According to DFT (PBEsol), hexagonal LaAuGe (P63mc, no. 186) (remark: doubtful: it includes the strain energy of another functional's geometry) has a heat of formation of -0.89 eV per atom. At the WC level, Cu4Ag2GaSn (Amm2) shows a DOS near EF (about ±0.2 eV) of 0.261 states/eV per atom. At the DFT (LDA) level, rhombohedral Pt3CuAl4 (R3, no. 146) shows a heat of formation of -0.88 eV per atom. According to DFT (PBEsol), orthorhombic KNaS (Pnma, no. 62) has a volume of 24.5 Å³/atom. At the DFT (r2SCAN) level, trigonal ordered Cd0.5Hg0.5Te (P3m1, no. 156) ([11-20] axis strained uniaxially by -2%) shows a lowest optical phonon frequency at Γ (imaginary shown as negative) of 21.60 cm⁻¹. At the r²SCAN+D3(BJ) level, monoclinic SnSSe (Cm, no. 8) (biaxially strained by -2% in the (001) plane) shows a longest center-to-vertex distance in the S coordination polyhedron of 2.611 Å and a (001) out-of-plane strain of 1.276 %. At the MACE-MPA-0 (machine-learned potential) level, trigonal GeZn5O6 (P3m1, no. 156) shows a volume of 13.1 Å³/atom. At the DFT (PBEsol) level, hexagonal Li2MgPb (P63/mmc, no. 194) shows an a-axis length of 4.860 Å, a unit-cell parameter c of 8.642 Å, a density ρ of 4.610 g/cm3, a mean NN distance of 2.836 Å, a minimum first-shell distance around Pb of 2.806 Å and a longest center-to-vertex distance in the Pb coordination polyhedron of 3.161 Å. According to DFT (LDA), Fe (Fm-3m) (remark: doubtful) has a bulk elastic modulus of 344 GPa. Experiment gives Fe (Im-3m) a bulk modulus of 165 GPa. According to PET-OMat-S (machine-learned potential), tetragonal Li12ReMoN8 (P-4m2, no. 115) has an arithmetic mean of the Voigt and Reuss shear moduli of 68.39 GPa, an isotropic Young's modulus in the Voigt–Reuss–Hill (VRH) scheme of 158.8 GPa, a second-order elastic constant C11 of 179.1 GPa, a second-order elastic constant C12 of 46.95 GPa, a second-order elastic constant C13 of 27.11 GPa and a second-order elastic constant C33 of 149.1 GPa. At the DFT (r2SCAN) level, diopside (CaMgSi2O6) (C2/c, no. 15) shows a heat of formation of -3.19 eV per atom. Experimentally, it has a formation enthalpy of -3206.2 kJ/mol (diopside, 298 K). At the DFT (r2SCAN) level, monoclinic MoCrSi2 (P21, no. 4) (ε_biax = -2.4% in the (001) plane, all other strains zero) (remark: doubtful) shows a magnetic moment of 0.40 Bohr magnetons per atom. At the DFT (PBE) level, defect chalcopyrite ZnAl2Se4 ([001] axis strained uniaxially by -2%) shows a calculated Eg (direct) of 2.125 eV. In the lab, unstrained ZnAl2Se4 (I-4) shows a band gap of 3.52 eV (13 K, optical energy gap). According to PET-OMat-S (machine-learned potential), cubic Be3Mn (Pm-3m, no. 221) (remark: without LO-TO splitting) has a highest Γ-point phonon frequency of 580 cm⁻¹. According to GFN1-xTB (tight binding), rhombohedral ordered AlP0.6As0.4 (R3m, no. 160) (remark: without LO-TO splitting) has a highest Γ-point phonon frequency of 431 cm⁻¹. At the MACE-MPA-0 (machine-learned potential) level, tetragonal SrPbTi2O6 (P4/mmm, no. 123) (biaxially strained by -3% in the (001) plane) shows a strain-induced change in total energy of 25.25 meV per atom and an average in-plane normal stress (+ tensile, − compressive) of -11.57 GPa.